Simulation summary

r2SCAN+D3(BJ) run on trigonal ZrTi₂S₃Se₃ [No. 156] finished: formation energy from the elements = -1.52 eV per atom
HSE06 run on CsKYInCl6 [R3] finished: computed band gap = 4.36 eV
PET-OMat-S (machine-learned potential) run on cubic PtCu [No. 221] (remark: without LO-TO splitting) finished: maximum zone-center phonon frequency (no LO-TO splitting) = 202 1/cm
PBEsol run on CuAu-ordered CuInS₂ finished: formation energy from the elements = -0.51 eV per atom [experiment: CuInS2 (I-42d): formation enthalpy -221.7 kJ/mol, or -0.5744 eV/atom]
PET-OMAD-S (machine-learned potential) run on tetragonal Pb₂CaAsBr₂Cl [No. 123] finished: elastic constant C44 = 8.95 GPa, Poisson's ratio (Hill) = 0.317, longitudinal sound speed in the polycrystalline material = 3.155 km/s, transverse wave speed c_T in a polycrystalline solid = 1.633 km/s, Debye temperature derived from elastic moduli = 174.1 K
LDA run on orthorhombic In₂Ge₂Ga₂Te₃Se₃ [No. 38] (remark: doubtful: it includes the strain energy of another functional's geometry) finished: formation energy from the elements = -0.25 eV per atom
HSE06 run on monoclinic RbK₂TlBr₄ [No. 10] finished: computed direct gap E_g,dir = 4.722 eV, Hill-averaged shear modulus G_H = 7.21 GPa, polycrystalline Young's modulus (Hill) = 18.53 GPa, Poisson's ratio (Hill) = 0.284, longitudinal sound speed in the polycrystalline material = 2.549 km/s, transverse wave speed c_T in a polycrystalline solid = 1.399 km/s
PBEsol run on trigonal GaBAs₂ [No. 156], biaxially strained by +2.4% in the (0001) plane (remark: without LO-TO splitting) finished: maximum zone-center phonon frequency (no LO-TO splitting) = 618 1/cm
SevenNet-l3i5 (machine-learned potential) run on famatinite Cu3SbS4 [I-42m], -2% uniaxial strain along [100] finished: cell volume per atom = 19.8 Å³ per atom [experiment: unstrained Cu3SbS4 (I-42m): volume 19.55 Å³/atom (diffraction)]
r2SCAN run on hexagonal Na₃Ca₃P₂Sb [No. 189] finished: harmonic average of the effective mass of holes over crystal directions = 0.444 m0
optB88-vdW run on trigonal CsIn₅Bi₂ [No. 156], lattice fixed to that of CsNa₅Bi₂ finished: density of states within about 0.2 eV of the Fermi energy = 0.620 states/eV per atom
r2SCAN run on Lu3As2S [P-3m1], on the lattice of Sc3As2S finished: mean nearest-neighbour distance = 2.688 Å, Lu-site bond length averaged over the 6 nearest neighbours = 2.697 Å